First-principles data

compound	symmetry	case	theory	remark	result	measured
fluorite-type SrCl2	Fm-3m	-	r2SCANh	-	calculated VBM–CBM gap 6.61 eV	band gap 7.5 eV
potassium sodium tin selenide (K₃NaSn₃Se₈)	No. 125	-	GGA-PBEsol	-	calculated VBM–CBM gap 1.43 eV	K3NaSn3Se8 (tetragonal): band gap 2.2 eV
B3 Ba5 F1 O9	No. 62	on the r2SCAN structure	DD-RSH-CAM with spin-orbit coupling	-	calculated lowest direct bandgap 7.73 eV	optical gap 5.42 eV (orthorhombic, Sr5(BO3)3F type, single crystal, 80 K, optical absorption)
cerium vanadium oxide (CeVO₄)	No. 141	-	r2SCAN0	in its own antiferromagnetic order	net magnetization 0.00 μB per atom	-
B3 K1 O9 Zn4	No. 13	on the r2SCAN structure	CAM-B3LYP	-	calculated lowest direct bandgap 7.98 eV	-
CsTmCdTe3	Cmcm	-	r2SCAN0	-	E_f -1.40 eV atom⁻¹	-
lithium molybdenum oxide (Li₂MoO₄)	No. 148	-	LAK	-	mean atomic volume 13.4 Å³/atom	volume 13.49 Å³/atom (150 K, diffraction)
rhombohedral AgTaO₃	No. 161	-	LAK	-	mean atomic volume 12.5 Å³/atom	volume 12.10 Å³/atom (diffraction)
spinel Sn3N4	Fd-3m	on the r2SCAN structure	HISS	-	calculated lowest direct bandgap 2.45 eV	band gap 1.6 eV (γ, spinel, direct, approximate)
calcium aluminum oxide (Ca₁₂Al₁₄O₃₃)	No. 82	-	r²SCAN	-	E_f -3.29 eV atom⁻¹	Ca12Al14O33 (I-43d): formation enthalpy -19430 kJ/mol (298 K)
C15 NbCr2	Fd-3m	-	AM05	-	net magnetization 0.00 μB per atom	-
Cl2 Mo1 O1	No. 12	-	GGA-PBE	-	E_f -1.36 eV atom⁻¹	formation enthalpy -126 kcal/mol (298 K)
skutterudite CeOs₄P₁₂	-	-	optB86b-vdW	-	net magnetization 0.00 μB per atom	-
MgO	Fm-3m	-	LDA	-	elastic stiffness constant C33 326 GPa; elastic stiffness constant C44 153 GPa; elastic stiffness constant C66 153 GPa	C44 156.13 GPa (single crystal, 298 K)
rhombohedral Bi₂Se₃	No. 166	-	rev-vdW-DF2	-	vL 2.91 km s⁻¹; transverse sound velocity 1.69 km s⁻¹; Debye temperature 176 K	Debye temperature 180 K
orthorhombic Cr₇C₃	-	-	BLYP	-	unit-cell parameter a 4.596 angstrom; unit-cell parameter b 6.921 angstrom; c 12.253 angstrom	a = 4.526, b = 7.01, c = 12.142 Å (diffraction, on the paper's own axes)
cesium silver vanadium sulfide (Cs₂AgVS₄)	No. 70	-	RPBE	-	unit-cell parameter a 5.984 angstrom; unit-cell parameter b 14.902 angstrom; c 25.939 angstrom	a = 5.846, b = 13.943, c = 24.241 Å (on the paper's own axes)
NaSi3BO8	P-1	-	r2SCAN0	-	bulk elastic modulus 78 GPa	bulk modulus 69.8 GPa (triclinic feldspar, B ordered in T1o, single crystal, 300 K, high-pressure single-crystal X-ray diffraction)
full-Heusler Cu₂MnIn	-	-	LAK	-	E_f -0.05 eV atom⁻¹	-
AlB2-type VB2	P6/mmm	-	r2SCANh	-	elastic stiffness constant C33 553 GPa; elastic stiffness constant C44 245 GPa; elastic stiffness constant C66 309 GPa	-
K1 O6 Te2 Y1	No. 62	-	vdW-DF-cx	-	mean atomic volume 17.1 Å³/atom	volume 17.39 Å³/atom (298 K, diffraction)
sillenite Bi₁₂SiO₂₀	-	-	GGA-PBEsol	-	unit-cell parameter a 10.077 angstrom	a = 10.104 Å (cubic, 296 K)
NiO	Fm-3m	-	PBEsol+U	of the electrons alone, at long wavelengths, on the crystal relaxed again in that	index of refraction 2.31	refractive index 2.37 (at 670.8 nm)
tetrahedrite Cu₁₂Sb₄S₁₃	-	-	r²SCAN	-	mean atomic volume 18.9 Å³/atom	volume 19.00 Å³/atom (295 K, diffraction)